* ordered PbHf<sub>0.5</sub>Ti<sub>0.5</sub>O<sub>3</sub> (R3m, no. 160): BLYP (remark: without LO-TO splitting) highest Γ-point phonon frequency 759 cm^-1
* wurtzite CdS (P63mc): r2SCAN meta-GGA (remark: without LO-TO splitting) highest Γ-point phonon frequency 297 cm^-1 [measured: CdS (F-43m): highest zone-centre phonon 246 cm⁻¹ (film, 4.1 nm, 100 K, in situ resonant Raman)]
* InGaAlSb3 (P3m1), +0.5% biaxial strain in the (0001) plane: PET-OMat-S (machine-learned potential) (remark: without LO-TO splitting) highest Γ-point phonon frequency 301 cm^-1
* InSb<sub>3</sub>Se<sub>3</sub>Te<sub>3</sub> (R3m, no. 160): PET-OMat-S+D3(BJ) (machine-learned potential) (remark: without LO-TO splitting) highest Γ-point phonon frequency 191 cm^-1
* Mg<sub>6</sub>SeTe<sub>5</sub> (Cmmm, no. 65), +2.4% biaxial strain in the (001) plane, other dimensions held: DFT (PBEsol) (remark: without LO-TO splitting) highest Γ-point phonon frequency 198 cm^-1
* LiCuAl<sub>2</sub> intermetallic (P-3m1, no. 164): PET-MAD-S 1.6 (machine-learned potential) (remark: without LO-TO splitting) highest Γ-point phonon frequency 434 cm^-1
* scandium indium nitride (ScIn<sub>2</sub>N<sub>3</sub>) (P3m1, no. 156): DFT-LDA (remark: without LO-TO splitting) highest Γ-point phonon frequency 632 cm^-1
* BaSrHfSnO<sub>6</sub> (P4<sub>2</sub>/mmc, no. 131): MACE-MPA-0 (machine-learned potential) (remark: without LO-TO splitting) highest Γ-point phonon frequency 761 cm^-1
* InGaSb2 (P3m1): DFT (PBEsol) (remark: without LO-TO splitting) highest Γ-point phonon frequency 204 cm^-1
* Cu2O (Pn-3m), +1.5% uniaxial strain along [111]: PBE+D3 (remark: without LO-TO splitting) highest Γ-point phonon frequency 631 cm^-1 [measured: unstrained Cu2O (Pn-3m): highest zone-centre phonon 79 meV (Γ4- (Γ15-) mode)]
* TiSiC<sub>2</sub> (P-4m2, no. 115): r2SCAN+rVV10 (remark: without LO-TO splitting) highest Γ-point phonon frequency 778 cm^-1
* rocksalt hafnium monocarbide: rev-vdW-DF2 (remark: without LO-TO splitting) highest Γ-point phonon frequency 428 cm^-1
* hexagonal tungsten mononitride (P-6m2, no. 187): PET-OMat-S (machine-learned potential) (remark: without LO-TO splitting) highest Γ-point phonon frequency 388 cm^-1
* tungsten rhenium oxide (WReO<sub>6</sub>), freestanding sheet, +4.8% biaxial strain in its plane: DFT (PBE) (remark: without LO-TO splitting) highest Γ-point phonon frequency 1031 cm^-1
* rocksalt titanium mononitride (Fm-3m, no. 225): DFT (PBEsol) (remark: without LO-TO splitting) highest Γ-point phonon frequency 534 cm^-1
* platinum nickel silicide (PtNi<sub>4</sub>Si<sub>10</sub>) (R-3m, no. 166): SevenNet-0 (machine-learned potential) (remark: without LO-TO splitting) highest Γ-point phonon frequency 358 cm^-1
* CdHgTe2 (P-4m2): RPBE (remark: without LO-TO splitting) highest Γ-point phonon frequency 124 cm^-1
* ω-niobium metal: GFN1-xTB (tight binding) (remark: without LO-TO splitting) highest Γ-point phonon frequency 140 cm^-1
* InCuAl2O4 (P-6m2), on the lattice of InCuGa2O4: PET-OMAD-S (machine-learned potential) (remark: without LO-TO splitting) highest Γ-point phonon frequency 710 cm^-1
* AuSiAs (F-43m, no. 216), on the lattice of NiSiAs: DFT (PBEsol) (remark: without LO-TO splitting) highest Γ-point phonon frequency 325 cm^-1
* InAlSe3 (P63/mmc): DFT (PBE) (remark: without LO-TO splitting) highest Γ-point phonon frequency 339 cm^-1
* Sn<sub>4</sub>Ge<sub>3</sub>Pb<sub>3</sub> (Imm2, no. 44): MACE-MPA-0 (machine-learned potential) (remark: without LO-TO splitting) highest Γ-point phonon frequency 180 cm^-1
* MoPt2-type WPt<sub>2</sub>: MACE-MPA-0 (machine-learned potential) (remark: without LO-TO splitting) highest Γ-point phonon frequency 156 cm^-1
* ordered Ga<sub>0.75</sub>Al<sub>0.25</sub>As (Cm, no. 8), +1% biaxial strain in the (001) plane: MACE-MPA-0 (machine-learned potential) (remark: without LO-TO splitting) highest Γ-point phonon frequency 326 cm^-1